Simulation summary

| Formula | Symmetry | experiment | Theory | Result |
|---|---|---|---|---|
| ordered PdIn0.5Al0.5 | #123 | - | r2SCAN | modulus of rigidity 44 GPa; Young's modulus 121 GPa |
| ordered Ga0.25Al0.75N | #63 | - | a fit to the RPA's screening (on r2SCAN's bands) | inverse screening length 1.37 Å⁻¹ |
| NaRhSi | #62 | - | r2SCAN | theoretical density 5.24 g/cm3; energy relative to the most stable decomposition products 104 meV atom⁻¹; crystal binding energy relative to isolated atoms 4.23 eV per atom; D(E_F) 0.30 per eV per atom |
| K2Ir8BeAl5Ge2 | #139 | - | r2SCAN+rVV10 | ΔE_f -0.7 eV per atom |
| K3Sc4Te8(0001) slab | #194 | - | r2SCAN+rVV10 | surface formation energy 0.4 J m⁻² |
| α-cristobalite SiO2 | P41212 | volume 14.27 Å³/atom (296 K, diffraction) | r2SCAN | volume per atom 14 A^3/atom |
| KC2PO4N4H6 | Fdd2 | - | r2SCAN | r2SCAN-calculated ε_inf 2.50 |
| Sn2TeBr2 | #166 | - | HSE06+D3 | calculated band gap 1.5 eV |